First-principles data

| Crystal | Symmetry | expt. | Method | Remark | Formation energy from the elements [eV/atom] |
|---|---|---|---|---|---|
| manganese distannide (MnSn2) | No. 140 | formation enthalpy = -27.4 kJ/mol (tetragonal, 298 K) | vdW-DF-cx | - | -0.02 |
| Ag8SnSe6 | No. 31 | formation enthalpy = -0.2214 eV/atom (298 K, EMF) | rVV10 | - | -0.11 |
| MnPd | Pm-3m | - | r2SCAN+D4 | - | -0.54 |
| TlAsS2 | No. 14 | - | vdW-DF-cx | - | -0.28 |
| HoAu3 | Pmmn | - | SCAN | - | -0.87 |
| Co2FeSi | No. 225 | formation enthalpy = -154 kJ/mol (powder, 298 K, high-temperature direct synthesis calorimetry) | RPBE | - | -0.34 |
| Cd2Re2O7 | Fd-3m | - | r2SCAN+rVV10 | - | -1.59 |
| Yb2Ni12P7 | P-6 | - | r2SCAN+D4 | - | -0.80 |
| manganese phosphorus triselenide (MnPSe3) | No. 148 | - | LDA | - | -0.17 |
| α-cobalt iodide | - | formation enthalpy = -85.8 kJ/mol (hexagonal, 298 K) | RPBE | it relaxed far from the starting structure | -0.03 |
| rock salt thorium monocarbide | No. 225 | formation enthalpy = -125.6 kJ/mol (298 K) | MACE-MPA-0 (a learned potential that was trained on PBE), at its own relaxed structure and not DFT's | - | -0.26 |
| B1 lead(II) sulfide | - | formation enthalpy = -100.4 kJ/mol, or -0.5203 eV/atom (298 K) | rev-vdW-DF2 | - | -0.60 |
| antifluorite dipotassium oxide | - | formation enthalpy = -1.25 eV/atom (anti-fluorite, 298 K) | BEEF-vdW | - | -1.07 |
| zinc blende cuprous chloride | - | formation enthalpy = -137.2 kJ/mol (nantokite, 298 K) | BEEF-vdW | - | -0.49 |
| GdRu2 | No. 194 | formation enthalpy = -65.1 kJ/mol (powder, direct synthesis calorimetry) | rev-vdW-DF2 | - | -0.26 |
| tetragonal Heusler Rh2FeSn | - | - | optB88-vdW | - | -0.25 |
| NaCl-type thorium monosulfide | - | formation enthalpy = -94.5 kcal/mol (single crystal, 298 K) | HSE06 | - | -2.01 |
| iridium sesquisulfide (Ir2S3) | No. 60 | formation enthalpy = -240 kJ/mol (298 K, thermochemical tables) | r2SCAN | - | -0.51 |
| cubic silicon diphosphide | - | - | MS2 | - | -0.16 |
| NaBa2Cu3S5 | No. 12 | - | BEEF-vdW | - | -1.05 |
| beryl (Be3Al2Si6O18) | - | formation enthalpy = -9007 kJ/mol (beryl, 298 K) | RPBE | - | -2.65 |
| RbCuZrSe3 | No. 63 | - | optB88-vdW | - | -1.20 |
| defect chalcopyrite zinc indium telluride | - | - | rev-vdW-DF2 | - | -0.33 |
| theta-copper dialuminide | No. 140 | formation enthalpy = -9.75 kcal/mol (298 K) | LAK | - | -0.12 |